First-principles data

We ran DFT-r2SCAN on As2BaO11Ta2 (R32, rhombohedral) and found that its ε_s is 20.5.
We ran DFT-r2SCAN on tetragonal BaMoO4 and found that its ε_s is 9.4. When it is measured, the static permittivity is 9.84 (microwave dielectric measurement).